According to r2SCAN, LuZrSb(1 0 0) (space group I4/mmm) (8.5 Å film) has an E_vac − E_F of 3.78 eV.

According to PBE, a (11-20)-oriented film of PdAu (about 7 Å thick ({110} on the underlying cubic axes)) has an E_vac − E_F of 4.90 eV.

According to PBEsol, a (111)-oriented film of Fe3Pt (about 11 Å thick) has an E_vac − E_F of 5.04 eV.

At the PBE level, YInN2(1 1 0) (space group P4/mmm) (9.6 Å film) shows an E_vac − E_F of 3.70 eV.

In experiments on ThN (Fm-3m), the work function is 3.1 eV. At the r2SCAN level, rock salt ThN(0 0 1) (space group Fm-3m) (12.8 Å film) shows an E_vac − E_F of 2.05 eV.

According to LDA, PtPdGeSi(0 1 0) (space group P2_1/m) (5.4 Å film) has an E_vac − E_F of 4.79 eV.

At the PBEsol level, a (110) film of CoPt (about 11 Å thick, with Pd for the outermost Pt) shows an E_vac − E_F of 4.85 eV.

At the r2SCAN level, NiCu(1 1 0) (space group C2/m) (9.5 Å film) (remark: doubtful) shows an E_vac − E_F of 4.31 eV.

At the LDA level, a (0001)-oriented film of Cu (about 13 Å thick, with Rh for the outermost Cu) shows an E_vac − E_F of 5.78 eV.

At the PBEsol level, the (0001) surface of Au2Cu (space group P-3m1) (6.6 Å film) shows an E_vac − E_F of 4.90 eV.

At the LDA level, HfTiN(1 0 0) (space group Pmn2_1) (7.8 Å film) shows an E_vac − E_F of 2.90 eV.

At the PBE level, OsRuB4(1 1 0) (space group Pmm2) (9.7 Å film) shows an E_vac − E_F of 5.36 eV.

According to PBEsol, the (100) surface of NbWSi4 (space group C2/m) (12.0 Å film) has an E_vac − E_F of 4.29 eV.

According to PBEsol, CuAl5(1 0 0) (space group Cmmm) (7.9 Å film) has an E_vac − E_F of 4.44 eV.

Experimentally, VSe2 (P-3m1) has a work function of 5 eV (film, 1 layer, 300 K, synchrotron photoemission). According to rev-vdW-DF2, a 2D sheet of VSe2 (space group P-3m1) (3 layers) has an E_vac − E_F of 5.31 eV.

When SrB6 (Pm-3m) is measured, the work function is 2.67 eV (thermionic emission). At the PBE level, SrB6(1 1 0) (space group Pm-3m) (11.9 Å film) (remark: doubtful: the cell isn't fully relaxed) shows an E_vac − E_F of 4.80 eV.

According to PBEsol, the (110) surface of ZrGeSi (space group F222) (8.9 Å film) has an E_vac − E_F of 4.02 eV.

At the LDA level, AgCu2Sn(11-20) (space group P-6m2) (6.1 Å film) (remark: doubtful: the cells may differ in a second way, such as a distortion that only some of them made, so their differences needn't come from the stated change) shows an E_vac − E_F of 4.70 eV.

According to PBEsol, Ti2CoCuSb2(11-20) (space group R3m) (6.3 Å film) has an E_vac − E_F of 4.36 eV.

At the PBEsol level, IrNiGaBi(0 1 0) (space group Pmn2_1) (10.5 Å film) shows an E_vac − E_F of 4.39 eV.

In the lab, the (111) surface of Pd (Fm-3m) shows a work function of 5.9 eV ((111) face). According to WC, fcc Pd(1 1 1) (4.5 Å film) has an E_vac − E_F of 5.34 eV.

According to PBEsol, Zr2TaC2N(0 0 1) (space group I4/mmm) (20.5 Å film) has an E_vac − E_F of 3.00 eV.

At the PBE level, a (001)-oriented film of YN (about 12 Å thick, with Lu for the outermost Y) shows an E_vac − E_F of 3.44 eV.

At the PBEsol level, Co2HfSi2(1 0 0) (space group I4/mmm) (3.7 Å film) shows an E_vac − E_F of 4.76 eV.

At the PBE+D3(BJ) level, a 2D sheet of Mn2VSbTe5 (space group P3m1) (1 layer) (remark: doubtful) shows an E_vac − E_F of 4.98 eV.

According to PBEsol, a sheet of HfTaSe4 has an E_vac − E_F of 4.88 eV.

According to PBEsol, TiSi(1 0 0) (space group Cmmm) (5.4 Å film) has an E_vac − E_F of 3.97 eV.

At the r2SCAN level, VMoH(0 1 0) (space group Cm) (7.9 Å film) shows an E_vac − E_F of 3.93 eV.

At the r2SCAN level, the (11-20) surface of TlIn (space group R-3m) (10.4 Å film) shows an E_vac − E_F of 3.65 eV.

At the PBEsol level, D022 TiAl3(1 0 0) (7.6 Å film) shows an E_vac − E_F of 4.40 eV.

Experimentally, NiSi (Pnma) has a work function of 4.82 eV. At the PBEsol level, NiSi(0 0 1) (space group Pmmn) (18.7 Å film) shows an E_vac − E_F of 4.62 eV.

Experiment gives CuO (tenorite, C2/c) a work function of 5.3 eV. According to rev-vdW-DF2, CuO(1 0 1) (space group P4_2/mmc) (7.7 Å film) has an E_vac − E_F of 5.63 eV.